Calculated properties

compound; symmetry; system; functional; remark; result; measured
AcO (actinium oxide); P3m1; -; r2SCAN+rVV10; -; "crystal density 8.80 g/cm³; energy relative to competing phases 28 meV/atom; cohesive energy 6.37 eV per atom; D(EF) 0.17 per eV per atom"; -
Mg22SnTe24 (magnesium tin telluride); P1; -; r2SCAN+rVV10; -; "shear modulus μ 13 GPa; elastic modulus 34 GPa"; -
gamma-Mg2GeO4; -; -; PET-MAD corrected by r2SCAN, by classical dynamics; an upper limit; "log10 of the O tracer diffusion coefficient (or its upper bound) at 1200 K with 2% O vacancies, from MD with a DFT-corrected potential -8.39 cm²/s; log O-ion conductivity (or upper bound) at 1200 K with 2% O vacancies -2.87 log₁₀ of S/cm"; -
Ba4Be3SiO6N2; C2/m; temperature: 750, phases: crystal; r2SCAN+rVV10; -; crystal volume V at T = 750 K from ab initio MD 14.03 Å³/atom; -
Mg12Zn3InSe16; R3m; (01-11) surface; DFT-r2SCAN; -; surface energy γ 0.64 J m-2; -
Hf2Te (hafnium telluride); C2/m; -; DFT-r2SCAN; -; average volume per atom 26.6 Å³/atom; -
Cs2AgVS4 (cesium silver vanadium sulfide); Fddd; -; DFT-r2SCAN; -; bulk modulus K 17 GPa; -
InTaO4 (indium tantalum oxide); I41md; (100) facet; DFT-r2SCAN; -; ionization potential 7.90 eV; -
BaSc4Fe2Sb2 (barium scandium iron antimonide); P4/mmm; -; DFT-r2SCAN; -; bulk modulus K 48 GPa; -
InAl2As3 (indium aluminum arsenide); Cmc21; -; DFT-r2SCAN; -; "shear modulus μ 38 GPa; elastic modulus 97 GPa"; -
CaCu2S2 (calcium copper sulfide); P-3m1; (01-13) facet; r2SCAN+rVV10; -; surface energy γ 0.69 J m-2; -
Bi10MnTe7; P-3m1; -; r2SCAN+rVV10; -; magnetization M 0.00 μ_B/atom; -
KCu3S2; P-3m1; -; DFT-r2SCAN; -; average volume per atom 23.3 Å³/atom; KCu3S2 (C2/m): volume = 18.23 Å³/atom (diffraction)
V-Fe-Pt compound VFePt2; P4/mmm; (101) facet; DFT-r2SCAN; -; surface energy γ 2.25 J m-2; -
SrFeO4 (strontium iron oxide); P21/c; -; DFT-HSE06; -; theoretical Eg^dir 3.12 eV; -
La2MgO4 (lanthanum magnesium oxide); Pbam; -; DFT-HSE06; -; formation energy -3.12 eV per atom; -
HfV26N27 (hafnium vanadium nitride); P-6m2; -; DFT-r2SCAN; -; "crystal density 6.70 g/cm³; energy relative to competing phases 37 meV/atom; cohesive energy 6.09 eV per atom; D(EF) 0.20 per eV per atom"; -
NbAsO4; P21/c; -; DFT-r2SCAN; -; "shear modulus μ 42 GPa; elastic modulus 103 GPa"; -
SbAsI6; R3; -; r2SCAN+rVV10; -; magnetization M 0.00 μ_B/atom; -
SnAs2O6; P-31m; -; G0W0@r2SCAN (with r2SCAN's spin-orbit coupling added); -; "theoretical lowest direct energy gap at the G0W0 level including spin–orbit interaction 3.94 eV; theoretical minimum direct gap minus fundamental gap from G0W0 with spin-orbit coupling 0.36 eV"; -
GdZr6MoO16; I422; -; DFT-r2SCAN; the magnetic order is undecided; "largest local moment 6.88 μB; saturation magnetic polarisation Js 0.34 T; magnetic energy difference ΔE = E_other − EFM (lowest-energy other order) -2 meV per magnetic atom"; -
LiZrTiTaC2S2; R3m; -; DFT-r2SCAN; -; theoretical electronic band gap 0.00 eV; -
Ca6Y2O9 (calcium yttrium oxide); P-31m; ion: Cu, by: interstitial, directions: 1; a search for hops corrected in HSE06 (with a learned potential, which alone relaxed some or all structures); -; HSE06 migration barrier of interstitial Cu along the lowest-energy path 3.49 eV; -
MgHg2CdGe2Si2P8; P-4; carriers: holes; full matrix elements in PBEsol, on HSE06's bands; -; hole mobility μh (full matrix elements) 330 cm2/V·s; -
Hf6N; Pmma; (001) surface; DFT-r2SCAN; -; surface energy γ 2.07 J m-2; -
TiSi2O6; Ibam; -; DFT-HSE06; -; formation energy -2.99 eV per atom; -
C15 HfW2; Fd-3m; -; DFT-PBEsol; -; magnetization M 0.00 μ_B/atom; -
V3Mn5Si16 (vanadium manganese silicide); Fmmm; -; DFT-r2SCAN; -; "crystal density 5.16 g/cm³; cohesive energy 4.66 eV per atom; D(EF) 0.143 per eV per atom"; -
SrIn14TcO24 (strontium indium technetium oxide); P-1; -; DFT-r2SCAN; the magnetic order is undecided; "largest local moment 1.77 μB; saturation magnetic polarisation Js 0.07 T; magnetic energy difference ΔE = E_other − EFM (lowest-energy other order) 0.0 meV per magnetic atom"; -
InTaF6 (indium tantalum fluoride); R-3; -; DFT-HSE06; -; theoretical Eg^dir 4.92 eV; -
Sc2ZrTi2N5 (scandium zirconium titanium nitride); R-3m; -; DFT-r2SCAN; -; "shear modulus μ 183 GPa; elastic modulus 441 GPa"; -
CsYScThTe2; P4mm; -; DFT-r2SCAN; -; bulk modulus K 39 GPa; -